Formula & Space group & System & Functional & Average volume per atom [Å³/atom] & expt. \\
\hline
HfSiC$_{2}$ & R3m & +2% uniaxial strain along [0001] & DFT (r2SCAN) & 13.2 & - \\
Ge$_{2}$SiC & P$\bar{4}$m2 & -1% uniaxial strain along [001] & DFT (PBEsol) & 16.2 & - \\
Al$_{5}$MoTi$_{2}$ & P4/mmm & - & PET-OMAD-S (machine-learned potential) & 15.3 & - \\
AlBAs2 & P3m1 & - & MACE-MPA-0 (machine-learned potential) & 18.8 & - \\
A15 V$_{3}$Si & - & - & DFT (PBEsol) & 12.5 & volume = 13.24 Å³/atom (diffraction) \\
ZrTaGe2 & R-3m & - & DFT (PBEsol) & 18.6 & - \\
L11 NiCu & R-3m & - & DFT (PBEsol) & 10.8 & - \\
Al$_{3}$Ta & P4/mmm & - & PET-OMAD-S (machine-learned potential) & 16.3 & Al3Ta (I4/mmm): volume = 15.75 Å³/atom (293 K, diffraction) \\
3C-SiC & F$\bar{4}$3m & +1% biaxial strain in the (110) plane & revPBE+D3 & 10.7 & unstrained SiC (F-43m): volume = 10.35 Å³/atom (diffraction) \\
Ti2CN & P4/mmm & - & DFT (PBEsol) & 9.6 & - \\
Ru$_{2}$NbTi & P4/mmm & - & DFT (r2SCAN) & 15.0 & - \\
ordered Sn$_{0.5}$Ge$_{0.5}$S$_{0.5}$Se$_{0.5}$ & R3m & +3% biaxial strain in the (0001) plane & PET-OMat-S (machine-learned potential) & 25.1 & - \\
half-Heusler FeVSb & - & at 8 GPa & PET-MAD-S 1.6 (machine-learned potential) & 15.2 & - \\
InBN$_{2}$ & P$\bar{4}$m2 & -3% biaxial strain in the (001) plane & PET-OMat-S (machine-learned potential) & 9.8 & - \\
Sn$_{2}$AuAg & P$\bar{3}$m1 & - & DFT (PBEsol) & 22.6 & - \\
ordered W$_{0.75}$Mo$_{0.25}$ & Pm$\bar{3}$m & - & DFT (r2SCAN) & 16.1 & - \\